Simulation summary

r2SCAN+D3 run on AlPt₂Zr₂Sb (Pmn2₁) finished: magnetic moment per atom = 0.00 μB per atom
r2SCAN+U+rVV10 run on Na2Mn3I8 (R-3m) finished: magnetic moment per atom = 0.00 μB per atom
HSE06 run on Al₂Ba₃P₄ (C2/c) finished: calculated smallest direct band-gap energy E_g,dir = 1.79 eV
HSEsol run on CdBaS₂ (P3₁21) finished: volume = 30.0 A^3/atom [lab value: CdBaS2 (Pnma): volume = 26.38 Å³/atom (diffraction)]
r2SCAN+rVV10 run on Sn₂NdSb₂ (Fmmm) finished: volume = 28.8 A^3/atom
HSE06 run on full-Heusler TiFe₂Ge finished: calculated band gap = 1.77 eV
r2SCAN run on K₃B₁₃H₁₆ (R3) finished: formation energy = -0.41 eV per atom
r2SCAN+rVV10 run on RuCa₂O₃I (Cmcm) finished: ρ = 5.33 g/cm3, ΔE vs. competing phases = 122 meV atom⁻¹, cohesive energy of the solid = 5.13 eV per atom